PBE+D3 gives monoclinic InGaAlP3 (Cm) a calculated band gap of 1.11 eV.

optB86b-vdW predicts that tetragonal ordered Ga0.5In0.5N (P4/mmm) has a calculated band gap of 0.00 eV. Experimentally, Ga0.5In0.5N (alloy, wurtzite, P63mc) has a band gap of 1.75 eV (film, 295 K, optical absorption).

HSE06@PBE gives trigonal Cs3SbAsI9 (P3m1) a calculated band gap of 2.06 eV.

HSE06@PBE predicts that tetragonal mercury monobromide (I4/mmm) has a calculated band gap of 2.70 eV.

DFT-LDA predicts that Co3Pd2Ni2 (R3m) (+1.6% biaxial strain in the (0001) plane) has a calculated band gap of 0.00 eV.

DFT (PBE) predicts that cubic Pb2CrReO6 (Fm-3m) (remark: doubtful) has a calculated band gap of 0.00 eV.

WC predicts that NiAs-type niobium(II) sulfide (P63/mmc) has a calculated band gap of 0.00 eV.

GW (G0W0 from PBE) gives cubic LaAlO3 (Pm-3m) (-1.5% biaxial strain in the (001) plane) a calculated band gap of 4.52 eV. As measured, unstrained LaAlO3 (amorphous) has a band gap of 5.6 eV.

DFT (PBEsol) gives hexagonal ordered Cd0.5Zn0.5Se (P63mc) ((0001) in-plane biaxial strain of +1.5%) a calculated band gap of 0.64 eV. In the lab, unstrained Cd0.5Zn0.5Se (alloy, F-43m) shows a band gap of 2.1 eV (experimental value quoted from Adachi's 2009 compilation).

DFT-LDA predicts that Pt3Se4Te2 (P3m1) has a calculated band gap of 0.00 eV.

DFT (PBE) predicts that an isolated sheet of lead monoselenide (fixed SnSe cell) has a calculated band gap of 1.21 eV.

PBE0@PBE gives HfSn3O8 (P2/m) (+1.2% biaxial strain in the (001) plane) a calculated band gap of 3.98 eV.

r²SCAN+rVV10 predicts that monoclinic FeNbSe4 (P2/m) (pressure: 3 GPa) has a calculated band gap of 0.00 eV.

DFT (PBE) gives orthorhombic TaRuRhCo (Pmmm) (uniaxial [010] strain of +3%, laterally clamped) a calculated band gap of 0.00 eV.

HSE06@PBE predicts that monoclinic InGa3Al2P6 (Cm) ((100) in-plane biaxial strain of +1.6%) has a calculated band gap of 1.96 eV.

HSE06@PBE gives monoclinic ordered Ge0.5Si0.5O2 (P21) a calculated band gap of 6.10 eV.

DFT (PBE) predicts that an isolated sheet of SnBiSbS4 has a calculated band gap of 0.69 eV.

revTPSS gives CoCu2In (P2/m) (on the lattice of CoCu2Al) a calculated band gap of 0.00 eV.

HSE06 hybrid DFT predicts that akimotoite (magnesium metasilicate) (R-3) ((0001) in-plane biaxial strain of -1%) has a calculated band gap of 7.83 eV. When unstrained MgSiO3 (enstatite, Pbca) is measured, the band gap is 8.8 eV (300 K, normal-incidence specular reflectance).

HSE06@PBE predicts that Na2Zn2O3 (P21/c) (-3.6% biaxial strain in the (100) plane, other dimensions held) has a calculated band gap of 3.00 eV.

DFT-LDA predicts that rhombohedral Al2AsBi (R3m) (fixed Al2SbBi cell) (remark: doubtful) has a calculated band gap of 0.00 eV.

DFT (PBE) predicts that chalcopyrite copper indium selenide (I-42d) (+2% uniaxial strain parallel to [001]) has a calculated band gap of 0.00 eV. In the lab, unstrained CuInSe2 (chalcopyrite, I-42d) shows a band gap of 1.01 eV (quoted experimental gap-composition relation).

vdW-DF2 predicts that tetragonal aluminum orthoniobate (P-4m2) has a calculated band gap of 2.18 eV.

DFT (PBEsol) gives tetragonal Ca2ScNbO6 (P4/mmm) (fixed Sr2ScNbO6 cell) a calculated band gap of 1.48 eV.

TASK predicts that orthorhombic BiGaO3 (Imma) has a calculated band gap of 2.38 eV.

DFT-LDA predicts that Bh CoPt (P-6m2) (at 8 GPa) has a calculated band gap of 0.00 eV. Experiment gives CoPt (P4/mmm) at ambient pressure a band gap of 0 eV (metallic, no gap).

DFT (PBEsol) predicts that triclinic NaH2Sb3O9 (P-1) has a calculated band gap of 1.67 eV.

HSE06@PBE predicts that Mg2SO (P4/mmm) (+1% biaxial strain in the (001) plane, other dimensions held) has a calculated band gap of 4.51 eV.

HSE06 hybrid DFT gives rhombohedral Cs2GeCl3I3 (R3m) (+1.5% uniaxial strain parallel to [0001]) a calculated band gap of 1.09 eV.

DFT (PBEsol) predicts that α-sodium aluminum dioxide (R-3m) (+1% uniaxial strain parallel to [1-100]) has a calculated band gap of 4.84 eV.

HSE06@PBE predicts that orthorhombic Na5LiS6 (Amm2) (pressure: 1 GPa) has a calculated band gap of 1.76 eV.

r2SCAN meta-GGA gives 3C-SiC (F-43m) a calculated band gap of 1.73 eV. In the lab, it shows a band gap of 2.4 eV (3C, zincblende, 298 K).